DFT results

crystal & space group & case & functional & remark & volume [Å³/atom] & experimental value \\
\hline
tetragonal Ag$_{2}$Pd$_{5}$Mg & #139 & - & r²SCAN & - & 15.6 & - \\
monoclinic C$_{6}$H$_{9}$N$_{3}$Se$_{2}$ & #4 & - & rVV10 & doubtful & 12.9 & - \\
Co5AlCu & I4mm & +1.6% biaxial strain in the (001) plane & PBEsol & - & 10.9 & - \\
cubic IrNbCa$_{2}$O$_{6}$ & #225 & - & PBEsol & - & 12.1 & - \\
tetragonal Sn$_{3}$Tl$_{5}$ & #123 & - & r²SCAN & - & 29.5 & - \\
ScBi3Sb2S9 & P3m1 & - & vdW-DF2 & - & 27.5 & - \\
orthorhombic Zn$_{2}$SnCuO$_{4}$ & #44 & pressure: 8 GPa & r2SCAN+D3(BJ) & - & 12.3 & - \\
tetragonal Pd$_{2}$Si$_{3}$ & #116 & - & PBEsol & - & 15.1 & - \\
Hf5Al4 & P63/mcm & - & vdW-DF3-opt2 & - & 19.1 & - \\
orthorhombic Au$_{2}$V & #63 & uniaxially strained by -3% along [100] & PET-OMat-S (machine-learned potential) & doubtful & 16.6 & unstrained Au2V (Cmcm): volume = 15.93 Å³/atom (diffraction) \\
β-SnS & Cmcm & +1% biaxial strain in the (010) plane & PBEsol & - & 23.4 & unstrained SnS (Pnma): volume = 24.31 Å³/atom (diffraction) \\
14H-silicon carbide & - & - & GFN1-xTB (tight binding) & - & 11.3 & volume = 10.35 Å³/atom (diffraction) \\
rock salt cadmium telluride & #225 & (111) plane strained biaxially by +1.5% & vdW-DF3-opt2 & - & 28.1 & unstrained CdTe (F-43m): volume = 34.01 Å³/atom (diffraction) \\
H2CdF4 & C2/m & at 2.5 GPa & PBEsol & - & 10.0 & - \\
rhombohedral LiF$_{2}$H & #166 & - & PET-OMAD-S (machine-learned potential) & - & 8.5 & - \\
tetragonal Al$_{4}$In$_{2}$YTb & #123 & - & PBEsol & - & 20.4 & - \\